Q: What does DFT-PBEsol give for Mg3ZnSn2O8 in P-3m1?
A: The calculated smallest valence-to-conduction band gap at the same k-point is 1.644 eV.

Task: estimate the DFT-HSE06 result for gallium arsenate (GaAsO₄) in No. 65 (on the lattice of AlAsO4).
Answer: calculated smallest valence-to-conduction band gap at the same k-point 3.577 eV

Q: What does DD-RSH-CAM give for Rb2K3AgO2Te in Pmm2 (+1% biaxial strain in the (100) plane)?
A: The calculated smallest valence-to-conduction band gap at the same k-point is 3.738 eV.

Q: What does DFT-r2SCAN give for InGa₃P₄ (indium gallium phosphide) in No. 156 (-2.4% biaxial strain in the (10-10) plane)?
A: The calculated smallest valence-to-conduction band gap at the same k-point is 0.993 eV.

Task: estimate the DFT-HSE06 result for SrNiTeO₆ in No. 149.
Answer: calculated smallest valence-to-conduction band gap at the same k-point 3.261 eV

Task: estimate the HSE06+D3(BJ) result for silicon phosphide (SiP) in No. 160.
Answer: calculated smallest valence-to-conduction band gap at the same k-point 2.631 eV and E − E(R3̄m) 1.75 meV atom⁻¹
In the lab, SiP (Cmc21) shows a band gap of 1.71 eV.

Task: estimate the TPSS result for tetragonal lanthanum vanadate in No. 141 (at 4.5 GPa).
Answer: calculated smallest valence-to-conduction band gap at the same k-point 3.082 eV

Task: estimate the PBE0+SOC result for Zn₂TiSnO₆ (zinc titanium tin oxide) in No. 146.
Answer: calculated smallest valence-to-conduction band gap at the same k-point 5.492 eV

Task: estimate the DFT-HSE06 result for TiRu₂CN₂ in No. 8 (remark: doubtful: it relaxed to a cell whose proportions differ from the given one's by over 8%).
Answer: calculated smallest valence-to-conduction band gap at the same k-point 0.415 eV

Q: What does DD-r2SCANH give for PbZn₃Se₂Te₂ in No. 8 (on the lattice of CdZn3Se2Te2)?
A: The calculated smallest valence-to-conduction band gap at the same k-point is 1.914 eV.

Q: What does evGW0@r2SCAN give for SrMgO₂ (strontium magnesium oxide) in No. 129 (on the lattice of BaMgO2)?
A: The calculated smallest valence-to-conduction band gap at the same k-point is 4.975 eV.

Task: estimate the DFT-HSE06 result for SnTaNbO6 in Cm (-0.5% biaxial strain in the (001) plane).
Answer: calculated smallest valence-to-conduction band gap at the same k-point 3.929 eV, strain energy 0.340 meV atom⁻¹ and average in-plane normal stress (+ tensile, − compressive) -0.763 GPa

Task: estimate the DD-r2SCANH result for CsHO in No. 36.
Answer: calculated smallest valence-to-conduction band gap at the same k-point 7.494 eV

Task: estimate the r2SCAN+D3(BJ) result for SrInAs in P3m1.
Answer: calculated smallest valence-to-conduction band gap at the same k-point 0.739 eV

Q: What does HSE12s give for zinc selenide (ZnSe) (-0.5% uniaxial strain along [110])?
A: The calculated smallest valence-to-conduction band gap at the same k-point is 2.614 eV.
When unstrained ZnSe (sphalerite, F-43m) is measured, the band gap is 2.58 eV (at Γ).

Q: What does DFT-HSE06 give for cadmium diarsenide (CdAs₂) in No. 98 (-4.5% biaxial strain in the (110) plane)?
A: The calculated smallest valence-to-conduction band gap at the same k-point is 1.593 eV, the strain energy is 37.60 meV atom⁻¹ and the average in-plane normal stress (+ tensile, − compressive) is -5.667 GPa.

Task: estimate the DFT-HSE06 result for Ba2CaSnTe4 in P2/m.
Answer: calculated smallest valence-to-conduction band gap at the same k-point 2.355 eV

Task: estimate the MS-PBEl result for MgZrN₂ (magnesium zirconium nitride) in No. 141 (-2% biaxial strain in the (001) plane).
Answer: calculated smallest valence-to-conduction band gap at the same k-point 0.908 eV

Q: What does DFT-HSE06 give for Cs₂SnI₃Br in No. 107?
A: The calculated smallest valence-to-conduction band gap at the same k-point is 1.368 eV and the reciprocal of the direction-averaged inverse hole effective mass is 0.142 m_0.

Q: What does DFT-r2SCAN give for In₄PAs₂Sb in No. 121?
A: The calculated smallest valence-to-conduction band gap at the same k-point is 0.198 eV.

Q: What does vdW-DF3-opt2 give for MgSnSe2 in P-3m1 (on the lattice of MgGeSe2) (remark: doubtful: the gap is so narrow that the bands may be crossed or inverted)?
A: The calculated smallest valence-to-conduction band gap at the same k-point is 0.259 eV.

Task: estimate the DFT-PBEsol result for KAgSnCl₆ (potassium silver tin chloride) in No. 149.
Answer: calculated smallest valence-to-conduction band gap at the same k-point 1.648 eV

Task: estimate the DFT-HSE06 result for Mg2In3GaO8 in R-3m (-3.6% biaxial strain in the (11-20) plane).
Answer: calculated smallest valence-to-conduction band gap at the same k-point 3.789 eV

Q: What does B3PW91 give for boron arsenide (BAs) in No. 166?
A: The calculated smallest valence-to-conduction band gap at the same k-point is 3.251 eV.
Measurements on BAs (F-43m) find a smallest direct gap of 4.12 eV (298 K, ellipsometry).